Computed values

| crystal | space group | case | functional | result | expt. |
|---|---|---|---|---|---|
| CsScO2 | I-42d | - | r²SCAN+rVV10 | V/N 20.3 Å^3/atom | - |
| AuVCl6 | Cmcm | - | r²SCAN+U+rVV10 | density 3.81 g cm⁻³; energy relative to competing phases 72 meV/atom; DOS at E_F 0.29 per eV per atom | - |
| Ta7C | C2/m | - | r2SCAN | formation enthalpy -0.23 eV/atom | - |
| NdCrO3 | Pnma | - | r2SCAN | formation enthalpy -3.14 eV/atom | - |
| Zn3CrN4 | P-43m | - | r2SCAN | theoretical minimum direct band gap 1.05 eV | - |
| lanthanum iron oxide perovskite | Pnma | - | r²SCAN+U | formation enthalpy -2.85 eV/atom | formation enthalpy = -1374 kJ/mol (298 K) |
| Zr3MoN5 | P2_1/m | - | HSE06 | maximum on-site magnetic moment 1.08 Bohr magnetons; saturation magnetic polarisation J_s 0.00 T | - |
| ordered Sc0.5Ga0.5N | P3m1 | - | r2SCAN | theoretical band gap E_g 0.00 eV | - |
| Nb4V12BeSiB8 | P4/mcc | (103) surface | r2SCAN | workfunction 4.27 eV | - |
| FeIr | P4/mmm | spin polarisation off | r2SCAN | V/N 12.2 Å^3/atom | - |
| Ag2Ir2O5 | Pmm2 | - | r2SCAN | formation enthalpy -0.66 eV/atom | - |
| aluminium orthophosphate (AlPO4) | I-4 | - | the RPA on two polymorphs | random phase approximation correction to the energy above the starting structure 0.0 meV/atom; energy above the starting polymorph (RPA) 0.0 meV/atom | - |